Simulation summary

MoCrNaS4 (P2/m) by PBEsol (remark: doubtful) => density of states within about 0.2 eV of the Fermi level 0.321 states/eV per atom, spin polarisation near the Fermi level -37.58 %, largest spin moment on one atom 2.426 μB
ordered Ba0.5Sr0.5NbO3 (P4/mmm), +6.75% shear strain between [110] and [001] by r²SCAN => density of states within about 0.2 eV of the Fermi level 0.257 states/eV per atom, energy relative to the unstrained cell 14.96 meV/atom, shear stress 5.256 GPa
V4CN3 (P3m1) by rSCAN => density of states within about 0.2 eV of the Fermi level 0.699 states/eV per atom
TaWRu3Co3 (P4mm), -0.75% biaxial strain in the (001) plane by revTPSS => density of states within about 0.2 eV of the Fermi level 0.794 states/eV per atom, energy relative to the unstrained cell 2.008 meV/atom, mean in-plane stress, positive in tension -3.350 GPa
CuCoGe2 (Pmn21), +0.5% biaxial strain in the (100) plane by PBEsol => density of states within about 0.2 eV of the Fermi level 0.400 states/eV per atom, energy relative to the unstrained cell 0.279 meV/atom, mean in-plane stress, positive in tension 0.675 GPa
La2Co2O3Se2 (I4/mmm), spins ferromagnetic by PBE => density of states within about 0.2 eV of the Fermi level 0.452 states/eV per atom, spin polarisation near the Fermi level -37.73 %, largest spin moment on one atom 2.256 μB [experiment: La2Co2O3Se2 (I4/mmm): ordered moment 3.29 μB (for Co, neutron powder diffraction)]
CuCo2GaO4 (C2/m), +1.6% biaxial strain in the (100) plane by LDA => density of states within about 0.2 eV of the Fermi level 0.301 states/eV per atom, energy relative to the unstrained cell 4.331 meV/atom, mean in-plane stress, positive in tension 4.675 GPa
L12 AuPd3 by PBEsol => density of states within about 0.2 eV of the Fermi level 1.274 states/eV per atom
NbTa2Si6 (C222), +1.6% biaxial strain in the (001) plane by PBE => density of states within about 0.2 eV of the Fermi level 0.358 states/eV per atom, energy relative to the unstrained cell 8.961 meV/atom, mean in-plane stress, positive in tension 6.007 GPa
Ag6YEr (R-3m) by PBE => density of states within about 0.2 eV of the Fermi level 2.438 states/eV per atom, spin polarisation near the Fermi level -80.83 %, largest spin moment on one atom 2.441 μB
VCrS4 (P-6m2) by rev-vdW-DF2 => density of states within about 0.2 eV of the Fermi level 0.421 states/eV per atom, spin polarisation near the Fermi level -17.63 %, largest spin moment on one atom 0.467 μB
SnCuAg2 (Pmm2) by r²SCAN (remark: doubtful: the k-mesh, or the interpolation on it, may be too coarse) => density of states within about 0.2 eV of the Fermi level 0.260 states/eV per atom